First-principles data

crystal & space group & system & measured & method & remark & result \\
\hline
Ce2HfN2S2 & I4/mmm & - & - & PBEsol+SOC & - & electronic DOS in a window of about ±0.2 eV centered on the Fermi energy 1.693 states/eV per atom; highest spin magnetic moment among all atomic sites 0.837 μB; highest atom-resolved orbital moment mL in absolute value 0.706 μB \\
Cd2HgSeTe2 & Imm2 & - & - & vdW-DF-cx & - & electronic DOS in a window of about ±0.2 eV centered on the Fermi energy 0.425 states/eV per atom \\
GaBi3Se2Te4 & Imm2 & - & - & PBEsol & - & electronic DOS in a window of about ±0.2 eV centered on the Fermi energy 0.572 states/eV per atom \\
VMo5Sn2 & P-4m2 & - & - & HSE06 & - & electronic DOS in a window of about ±0.2 eV centered on the Fermi energy 0.449 states/eV per atom \\
α′-Ag3In & - & uniaxial strain ∥ [110]: -1.2% & - & HSE06 & - & electronic DOS in a window of about ±0.2 eV centered on the Fermi energy 0.242 states/eV per atom; average Fermi velocity 14.60 10⁵ m/s \\
CoAuCu3In & P3m1 & at the lattice parameters of PdAuCu3In & - & HSEsol & - & electronic DOS in a window of about ±0.2 eV centered on the Fermi energy 0.275 states/eV per atom; spin polarization around the Fermi energy -11.71 %; highest spin magnetic moment among all atomic sites 2.019 μB \\
BaAg2TlSe4 & I-42m & - & - & LDA & - & electronic DOS in a window of about ±0.2 eV centered on the Fermi energy 0.265 states/eV per atom \\
NbV4Rh5 & P4/mmm & - & - & AM05 & - & electronic DOS in a window of about ±0.2 eV centered on the Fermi energy 1.091 states/eV per atom \\
Ba2Ag4In3Ga & P-4m2 & uniaxial strain ∥ [110]: -0.5% & - & PBEsol & - & electronic DOS in a window of about ±0.2 eV centered on the Fermi energy 0.675 states/eV per atom; strain energy 0.046 meV per atom; longitudinal stress in uniaxial tension (+) or compression (−) -0.085 GPa \\
MgCo6GaC2 & Fm-3m & uniaxial strain ∥ [111]: +3% & - & r2SCAN & - & electronic DOS in a window of about ±0.2 eV centered on the Fermi energy 0.476 states/eV per atom; spin polarization around the Fermi energy 19.81 %; highest spin magnetic moment among all atomic sites 0.994 μB \\
ScTi2N3 & P-3m1 & - & - & rMS-RPBEl & - & electronic DOS in a window of about ±0.2 eV centered on the Fermi energy 0.317 states/eV per atom \\
Ag4CuNiSn2 & Pm & -1% uniaxial strain along [100] & - & r2SCAN & - & electronic DOS in a window of about ±0.2 eV centered on the Fermi energy 0.342 states/eV per atom \\
Ni7AlGe2 & I4/mmm & at the lattice parameters of Pt7AlGe2 & - & BEEF-vdW & - & electronic DOS in a window of about ±0.2 eV centered on the Fermi energy 0.812 states/eV per atom \\
Sn4CdTe5 & I4 & at the lattice parameters of Sn4GeTe5 & - & PBEsol & - & electronic DOS in a window of about ±0.2 eV centered on the Fermi energy 0.130 states/eV per atom \\
Ni2AgAl3 & P3m1 & - & - & HSE06 & - & electronic DOS in a window of about ±0.2 eV centered on the Fermi energy 0.265 states/eV per atom \\
Hf4AuCuC2 & P-6m2 & - & - & TM & - & electronic DOS in a window of about ±0.2 eV centered on the Fermi energy 0.736 states/eV per atom \\
CaPdMn & Imma & - & - & PBEsol & not the ground state & electronic DOS in a window of about ±0.2 eV centered on the Fermi energy 0.730 states/eV per atom; spin polarization around the Fermi energy -44.16 %; GH 38.48 GPa; aggregate Young's modulus Y (VRH) 99.42 GPa; highest spin magnetic moment among all atomic sites 3.567 μB; VRH Poisson's ratio 0.292 \\
AgNi2SbTe4 & I-42m & - & - & HSE06 & doubtful: it relaxed to a cell whose proportions differ from the given one's by over 8% & electronic DOS in a window of about ±0.2 eV centered on the Fermi energy 0.550 states/eV per atom \\
hexagonal Mn3Sn & P63/mmc & - & ordered moment 2.54 μB (single crystal, for Mn, single-crystal neutron diffraction at 300 K) & LDA & - & electronic DOS in a window of about ±0.2 eV centered on the Fermi energy 0.915 states/eV per atom; spin polarization around the Fermi energy -32.89 %; highest spin magnetic moment among all atomic sites 3.585 μB \\
Zr2SnS4Te2 & Cm & - & - & r2SCAN & - & electronic DOS in a window of about ±0.2 eV centered on the Fermi energy 0.196 states/eV per atom \\
In4AlNSb4 & R3m & - & - & PBEsol & - & electronic DOS in a window of about ±0.2 eV centered on the Fermi energy 0.168 states/eV per atom \\
Nb7Ti & I4/mmm & - & - & HSEsol & - & electronic DOS in a window of about ±0.2 eV centered on the Fermi energy 1.266 states/eV per atom; elastic stiffness constant C13 144.7 GPa; elastic stiffness constant C33 248.9 GPa; VRH Poisson's ratio 0.437; polycrystalline longitudinal sound velocity 5.016 km s⁻¹; polycrystalline transverse sound velocity 1.673 km s⁻¹ \\
SrCuTe2 & Cmcm & - & - & HSE06 & - & electronic DOS in a window of about ±0.2 eV centered on the Fermi energy 0.113 states/eV per atom \\
CaPdPO6 & P312 & - & - & LDA & doubtful: the average over energy may be far from the value at the Fermi level itself, and can even change the other way & electronic DOS in a window of about ±0.2 eV centered on the Fermi energy 0.685 states/eV per atom \\
Ti2V4Pd3 & Fmm2 & - & - & HSE06 & - & electronic DOS in a window of about ±0.2 eV centered on the Fermi energy 0.690 states/eV per atom \\
Co2NiAgAl4 & Pmm2 & - & - & LDA & - & electronic DOS in a window of about ±0.2 eV centered on the Fermi energy 0.459 states/eV per atom; highest spin magnetic moment among all atomic sites 0.004 μB \\
TaV7 & I4/mmm & strained +4.5% in shear between [001] and [100] & - & r2SCAN+SOC & - & electronic DOS in a window of about ±0.2 eV centered on the Fermi energy 1.659 states/eV per atom \\
BaSr4Ca4 & I4/mmm & - & - & TM & - & electronic DOS in a window of about ±0.2 eV centered on the Fermi energy 1.212 states/eV per atom \\
Y2Au5P2 & P4/mmm & - & - & WC & - & electronic DOS in a window of about ±0.2 eV centered on the Fermi energy 0.452 states/eV per atom \\
LaNiRhSn2 & P4/nmm & - & - & r2SCAN & - & electronic DOS in a window of about ±0.2 eV centered on the Fermi energy 0.481 states/eV per atom \\
Ce2Se2BrCl & P-4m2 & uniaxial strain ∥ [001]: -1% & - & PBEsol & - & electronic DOS in a window of about ±0.2 eV centered on the Fermi energy 2.883 states/eV per atom; spin polarization around the Fermi energy 97.70 %; highest spin magnetic moment among all atomic sites 0.931 μB; strain energy 1.050 meV per atom; longitudinal stress in uniaxial tension (+) or compression (−) -1.202 GPa \\
InAl3N2As2 & Cm & - & - & PBEsol & - & electronic DOS in a window of about ±0.2 eV centered on the Fermi energy 0.076 states/eV per atom \\